| Crystal | Symmetry | Case | Theory | Computed minimum vertical band gap [eV] | lab value |
|---|---|---|---|---|---|
| Cd₅S₃Se₂ | R3m, #160 | - | revPBE+D3 | 0.831 | - |
| (11-20) AlGaO₃ surface | R3c, #161 | 7.3 Å thin film | DFT (PBEsol) | 2.257 | AlGaO3 (alloy, R-3c): band gap = 6.45 eV (film, XPS energy-loss onset) |
| SnSiO₄ | Pmn2₁, #31 | - | DFT (PBE) | 1.754 | - |
| (010) SiSn surface | Cm, #8 | hydrogen-terminated film, 8.4 Å thick | r2SCAN meta-GGA | 1.196 | - |
| SnSeS | - | (110) slab, ~8 Å thick ({100} of the parent cubic lattice), outermost S replaced by O | HSE06@PBE | 1.426 | - |
| MgZnO2 | - | (110) film, about 8 Å thick ({100} on the underlying cubic axes) | GLLB-SC | 4.293 | - |
| (100) ZrHfS₄ surface | I-4m2, #119 | 7.6 Å thin film | DFT (PBEsol) | 1.200 | - |
| (001) cubic RbBH₄ surface | F-43m, #216 | 10.4 Å thin film | r2SCAN meta-GGA | 6.358 | - |
| (100) B₃Al₂As₅ surface | C2, #5 | 16.5 Å thin film | DFT (PBE) | 0.946 | - |
| HgCdTe₂ | P3m1, #156 | - | HSE06+D4 | 0.663 | - |
| BN | P-6m2, #187 | 2D sheet, number of layers: 4 | DFT (PBEsol) | 4.364 | BN (hexagonal layered, P63/mmc): smallest direct gap = 6.36 eV (film, 300 K, photocurrent excitation spectroscopy) |
| MoWS₄ | Pmma, #51 | 2D sheet, number of layers: 4 | PBE+D3(BJ) | 1.526 | bulk Mo0.5W0.5S2 (alloy, P63/mmc): smallest direct gap = 1.86 eV (300 K, A exciton transition energy, exciton binding not added) |